## TiPtPdZn (space group I-4m2)
DFT-PBEsol results
elastic constant C13: 161.8 GPa
elastic constant C33: 289.0 GPa
elastic constant C44: 90.56 GPa
Poisson's ratio (Hill average): 0.338
longitudinal speed of sound in a polycrystal: 4.948 km/s
transverse speed of sound in a polycrystal: 2.448 km/s

## tetragonal ordered CuIn₀.₅Al₀.₅S₂ (space group I4̄2m), -3% uniaxial strain along [001]
PET-OMAD-S (machine-learned potential) results
volume: 19.2 Å³ per atom

## tetragonal ordered Mg₀.₂Zn₀.₈O (space group I4̄m2)
MACE-MPA-0 (machine-learned potential) results
formation energy: -1.81 eV per atom

## orthorhombic Ni₂AuAgSr₂Si₄ (space group C222)
DFT-r2SCAN results
lowest optical phonon at the zone centre (negative if imaginary): 55.58 cm⁻¹

## tetragonal PdO
PET-OMAD-S (machine-learned potential) results
bulk modulus: 167 GPa

## ScNb2B6 (space group P6/mmm)
PET-OMat-S (machine-learned potential) results
remark: without LO-TO splitting
highest zone-center phonon frequency: 803 cm⁻¹

## trigonal Al₃GaNAs₃ (space group P3m1)
B3PW91 results
computed band gap: 0.58 eV

## monoclinic Ga₂O₃, +3% biaxial strain in the (010) plane, other dimensions held
DFT-PBEsol results
lowest optical phonon at the zone centre (negative if imaginary): 103.1 cm⁻¹
mean electronic relative permittivity: 4.352
long-wavelength refractive index (mean over directions): 2.086
lab value: unstrained Ga2O3 (β, C2/m): electronic permittivity 3.57, refractive index 1.95 (at 800 nm, approximate, anisotropy very small)

## tetragonal ordered Ba₂Mg₀.₅Cd₀.₅ (space group P4/mmm)
DFT-PBEsol results
density of states within about 0.2 eV of the Fermi level: 1.093 states/eV per atom
shear modulus (Hill average): 9.88 GPa
Young's modulus (Hill average): 24.05 GPa
elastic constant C11: 26.70 GPa
elastic constant C12: 8.66 GPa
elastic constant C13: 9.44 GPa

## ZrAgGa (space group I4mm)
DFT-r2SCAN results
formation energy: -0.27 eV per atom

## orthorhombic ScAt₃ (space group Cmcm)
r2SCAN+D3(BJ) results
volume: 40.6 Å³ per atom

## cubic Sn₆SiO₈ (space group F4̄3m), at 7.5 GPa
MACE-MPA-0 (machine-learned potential) results
remark: without LO-TO splitting
highest zone-center phonon frequency: 843 cm⁻¹

## tetragonal Hg₃La₂Ba (space group P4/mmm)
PET-OMAD-S (machine-learned potential) results
formation energy: -0.62 eV per atom

## HgTlInSnBr4 (space group Cm)
DFT-r2SCAN results
volume: 33.4 Å³ per atom

## Cs6OTe2 (space group P-3m1)
optPBE-vdW results
mean electron effective mass: 0.32 electron masses

## trigonal AlB₂P₃ (space group P3m1), at 8 GPa
DFT-HSE06 results
computed band gap: 0.46 eV

## trigonal NiPTe (space group P3m1)
revTPSS results
density of states within about 0.4 eV of the Fermi level: 0.444 states/eV per atom

## tetragonal GaBiO₂S (space group P4mm)
DD-PBE0 results
computed band gap: 2.30 eV

## rock-salt SrO (space group Fm-3m), +2.25% uniaxial strain along [001]
PET-OMat-S (machine-learned potential) results
volume: 17.8 Å³ per atom
lab value: unstrained SrO (Fm-3m): volume 17.19 Å³/atom (298 K, diffraction)

## monoclinic SnAl₄O₈ (space group C2/m)
DFT-PBEsol results
volume: 10.6 Å³ per atom

## VMnGa (space group I4mm), +1.5% uniaxial strain along [001], other dimensions held
DFT-r2SCAN results
lowest optical phonon at the zone centre (negative if imaginary): 188.6 cm⁻¹

## rhombohedral GaBP₂ (space group R3m)
HSE06+D3(BJ) results
computed smallest direct gap: 2.128 eV

## monoclinic AlInSc₄N₆ (space group C2/m)
PET-OMat-S (machine-learned potential) results
volume: 11.3 Å³ per atom

## tetragonal Al₇ZnSr₂ (space group P4̄m2)
DFT-PBEsol results
density of states within about 0.2 eV of the Fermi level: 0.225 states/eV per atom
shear modulus (Hill average): 36.68 GPa
Young's modulus (Hill average): 90.81 GPa
elastic constant C11: 95.63 GPa
elastic constant C12: 34.30 GPa
elastic constant C13: 33.63 GPa

## RbGaIn2Cl6 (space group R3)
DFT-HSE06 results
remark: doubtful
mean electron effective mass: 2.61 electron masses

## tetragonal ZnCaCs₂As₂ (space group P4̄m2)
DFT-r2SCAN results
highest zone-centre vibration of the computed cell: 252.3 cm⁻¹

## rhombohedral ZrAg₂Cl₆ (space group R3̄)
M08-SO results
computed smallest direct gap: 7.118 eV

## cubic PtRuHfSc (space group F4̄3m)
MACE-MPA-0 (machine-learned potential) results
formation energy: -0.91 eV per atom

## Sc3Al2GaN6 (space group P3m1)
PET-MAD-S 1.6 (machine-learned potential) results
remark: without LO-TO splitting
highest zone-center phonon frequency: 799 cm⁻¹

## MgZr2Si (space group P4/mmm)
DFT-PBEsol results
resistivity times mean free path, ρλ (mean over directions): 10.04 10⁻¹⁶ Ω m²
resistivity times mean free path, ρλ (in the basal plane): 9.708 10⁻¹⁶ Ω m²
resistivity times mean free path, ρλ (along c): 10.77 10⁻¹⁶ Ω m²
Poisson's ratio (Hill average): 0.297
longitudinal speed of sound in a polycrystal: 5.673 km/s
transverse speed of sound in a polycrystal: 3.048 km/s

## monoclinic Cd₃PbSeS₃ (space group Cm)
DFT-PBEsol results
transverse speed of sound in a polycrystal: 1.281 km/s
elastic Debye temperature: 143.1 K

## monoclinic BeMgCd₂S₂Se₂ (space group Pm)
DFT-PBEsol results
bulk modulus: 59 GPa